Computed values

Calculations on EuPt4C [Pnma] with PBE+U yield a formation energy from the elements of -0.2 eV per atom. With DFT (PBEsol), we obtain for InLi2F3 [Immm] (pressurized to 4.5 GPa) a lattice parameter a of 2.863 Å, a b-axis length of 4.822 Å, a cell length c of 9.891 Å, a calculated density of 4.516 g/cm3 and an average nearest-neighbor distance ⟨d_NN⟩ of 1.972 Å. Calculations on BCT-zinc oxide with PET-MAD-S 1.6 (machine-learned potential) yield a volume per atom of 12 Å3/atom. As measured, ZnO (P63mc) has a volume of 11.90 Å³/atom (293 K, diffraction). With DFT (PBEsol), we obtain for Al3Co [Pm-3m] a calculated density of 4.377 g/cm3, an average nearest-neighbor distance ⟨d_NN⟩ of 2.657 Å, a lattice parameter a of 3.758 Å and a mean bond length between the Al site and its 12 nearest neighbours of 2.657 Å. With DFT (PBEsol), we obtain for Ba2AlTaO6 [P4/mmm] a calculated density of 7.519 g/cm3, an average nearest-neighbor distance ⟨d_NN⟩ of 2.130 Å, a lattice parameter a of 3.997 Å, a cell length c of 7.997 Å and a mean bond length between the Ba site and its 12 nearest neighbours of 2.832 Å. Calculations on GeSi5 [C2/m] (+2% uniaxial strain along [010]) with HSE06 hybrid DFT yield a calculated minimum direct energy gap of 1.230 eV. With revTPSS, we obtain for Ge3Si [R3m] a calculated band gap of 0.3 eV. With DFT (PBE), we obtain for MoSiC2 [P-4m2] a C13 of 165.7 GPa, a C33 of 340.8 GPa and a C44 of 67.47 GPa. Calculations on magnesium silicon nitride [R3m] (-3% biaxial strain parallel to (0001)) with DFT (PBE) yield a volume per atom of 11 Å3/atom. With DFT (PBEsol), we obtain for Ti2W5 [Fmmm] (-1% uniaxial strain parallel to [100]) a maximum distance from Ti to its first-shell neighbors of 2.735 Å and an average lateral strain of 0.306 %. Calculations on calcite-type cadmium carbonate (-1.5% biaxial strain parallel to (10-10)) with DFT (PBE) yield a directionally averaged hole effective mass (harmonic mean) of 1.710 m_0, a strain energy per atom of 2.377 meV per atom and a direction-averaged in-plane stress σ_ip (positive for tension) of -1.876 GPa. With DFT-LDA, we obtain for Rb2KVO8 [I-42m] a m_e* of 3.25 m_0. With DFT (PBE), we obtain for cubic PbHfO3 [Pm-3m] a volume per atom of 14 Å3/atom. In the lab, PbHfO3 (Pbam) shows a volume of 13.97 Å³/atom (diffraction). Calculations on InGa3O6 [R-3] (R-3 order with 12% unlike pairs) with DFT (PBEsol) yield an energy relative to the R3 ordering of 2.415 meV per atom. With r2SCAN+D3(BJ), we obtain for BiSbSe2Te [R3m] a Voigt–Reuss–Hill shear modulus of 21.07 GPa, a polycrystalline Young's modulus (Hill) of 52.34 GPa, a C11 of 85.16 GPa, a C12 of 22.48 GPa and a C13 of 19.52 GPa. With DFT (PBE), we obtain for fluorite-type copper dialuminide a formation energy from the elements of -0.2 eV per atom. As measured, CuAl2 (I4/mcm) has a formation enthalpy of -9.75 kcal/mol (298 K). With DFT-LDA, we obtain for lutetium tetraboride [P4/mbm] a volume per atom of 9 Å3/atom. With DFT (PBEsol), we obtain for SnGeHfSiO8 [Imm2] a volume per atom of 10 Å3/atom. With DFT (PBE), we obtain for V17Au3Sn6 [P31m] a largest single-site spin moment (m_max) of 0.620 Bohr magnetons. Calculations on SnSi3Se8 [P-4] with GLLB-SC (remark: doubtful) yield a directionally averaged hole effective mass (harmonic mean) of 0.555 m_0. With PBE0, we obtain for wurtzite beryllium oxide a calculated minimum direct energy gap of 10.07 eV. When it is measured, the band gap is 10.6 eV (wurtzite). Calculations on K3NaCr2O8 [P-3m1] with DFT (PBEsol) yield a lattice parameter a of 5.823 Å, a cell length c of 7.485 Å, a calculated density of 2.813 g/cm3, an average nearest-neighbor distance ⟨d_NN⟩ of 1.915 Å, a shortest K nearest-neighbour distance of 2.568 Å and a maximum distance from K to its first-shell neighbors of 2.894 Å. In experiments on K3NaCr2O8 (P-3m1), a = 5.858, c = 7.523 Å (diffraction) and the density is 2.767 g/cm³ (hexagonal). Calculations on PbCdSTe [P4/mmm] with revPBE yield a density of states within about 0.2 eV of the Fermi energy of 0.140 states/eV per atom. Calculations on indium [Im-3m] with r2SCAN meta-GGA yield a density of states within about 0.2 eV of the Fermi energy of 0.455 states/eV per atom, an average v_F of 15.63 10⁵ m/s, a C11 of 38.08 GPa, a C12 of 45.05 GPa and a C44 of 6.25 GPa. Calculations on AsTe [Fm-3m] (+2.4% uniaxial strain parallel to [111]) with DFT (PBE) yield a uniaxial stress (tension positive) of 0.948 GPa. Calculations on Zr3Fe6Sn2C [P-3m1] with revPBE (remark: doubtful: it includes the strain energy of another functional's geometry) yield a formation energy from the elements of 0.3 eV per atom. With PBE+D3(BJ), we obtain for zinc silicon nitride [P-6m2] a density of states within about 0.2 eV of the Fermi energy of 0.273 states/eV per atom. Calculations on hafnium carbide [P3m1] with PET-OMat-S (machine-learned potential) (remark: without LO-TO splitting) yield a maximum zone-center phonon frequency (no LO-TO splitting) of 945 1/cm. Calculations on Ba3Y2O5F2 [I4/mmm] (lattice fixed to that of Ba3In2O5F2) with PBE0 yield a calculated band gap of 5.5 eV. With DFT-LDA, we obtain for HfZrV2S8 [P2/m] (treated as non-magnetic) (remark: doubtful: it includes the strain energy of another functional's geometry) a total energy referenced to the ferromagnetically initialised calculation of -27.90 meV per V atom. Calculations on NaLiBa6N2 [P-6m2] (+2% biaxial strain in the (0001) plane) with RPBE yield a volume per atom of 43 Å3/atom. With LDA (VWN), we obtain for AuMn2NiO4 [Pmmm] a density of states within about 0.2 eV of the Fermi energy of 0.499 states/eV per atom, a degree of spin polarisation around E_F of 17.08 % and a largest single-site spin moment (m_max) of 3.994 Bohr magnetons.